DFT results

[DSH] hexagonal BCdLiO3 [P-6, no. 174]: calculated largest E_g near the Fermi energy = 5.721 eV, calculated E_LUMO − E_HOMO = 5.721 eV
[HISS] Ta2O5 [Pmmn], As substituting for O (site 1 of 3), 2.5% As: calculated largest E_g near the Fermi energy = 2.213 eV, calculated E_LUMO − E_HOMO = 2.213 eV, total magnetization of the cell = 1 Bohr magnetons, maximum local spin moment = 0.467 Bohr magnetons; vs experimental value: undoped Ta2O5 (Amm2): band gap = 4.0 eV (powder, diffuse reflectance)
[HSE06] Hf2ZrTiN4 [P3m1], (11-20) surface, 4.6 Å film (remark: doubtful: it includes the strain energy of another functional's geometry): specific surface energy = 2.59 J m⁻²
[rMS-RPBEl] rhombohedral Sb2SnTe4 [R-3m, no. 166], manganese incorporated on the tin sublattice (MnSn), 1 out of 4: total magnetization of the cell = 4.999 Bohr magnetons, maximum local spin moment = 4.325 Bohr magnetons
[PBEsol] Zr2VCo2Cu [C2/m]: V/N = 14.2 Å^3/atom
[LDA] orthorhombic Al2Ga6P2Sb5Si [Amm2, no. 38], well-separated dopants (remark: doubtful: it includes the strain energy of another functional's geometry): energy of the pair relative to the two isolated defects = 0.076 eV
[PBEsol] triclinic Ga2MgSSeTe2 [P1, no. 1]: formation energy from the elements = -0.62 eV atom⁻¹
[r²SCAN] cubic CoH6Rb3 [Fm-3m, no. 225], (1 1 0) surface, film thickness 6.0 Å: ionization potential = 2.27 eV
[MS-PBEl] monoclinic C3GeSi3Sn [Pm, no. 6]: density of electronic states g(E) within roughly 0.4 eV on either side of the Fermi level = 0.071 states/eV per atom
[PBEsol] AgInSe2 [R-3m], Pb substituting for Ag, 1 in 7: substitutional energy = -0.93 eV
[r2SCAN+D4] InGa6P7 [P1], neutral Ga vacancy (site 2 of 3), 28-atom cell, from the pure elements: energy of formation = 4.76 eV
[r2SCAN+SOC] Co2FeAl [Fm-3m], Li substituting for Co, 25% Li: density of electronic states g(E) within roughly 0.4 eV on either side of the Fermi level = 0.404 states/eV per atom, total magnetization of the cell = 8.972 Bohr magnetons, maximum local spin moment = 2.911 Bohr magnetons, maximum magnitude of the site-projected orbital moment = 0.045 Bohr magnetons
[PBEsol] rhombohedral IrPtRh2 [R-3m, no. 166]: compression modulus = 314 GPa
[HSE06] rhombohedral As13BrLa26Te12 [R3, no. 146]: density of electronic states g(E) within roughly 0.4 eV on either side of the Fermi level = 0.446 states/eV per atom
[EAM (force field)] Fe3Co2Pt [P-3m1], (10-10) surface, 14.0 Å film: specific surface energy = 2.28 J m⁻²
[WC] sanmartinite (O4WZn), palladium incorporated on the zinc sublattice (PdZn), 1 out of 4: total magnetization of the cell = 2 Bohr magnetons, maximum local spin moment = 1.189 Bohr magnetons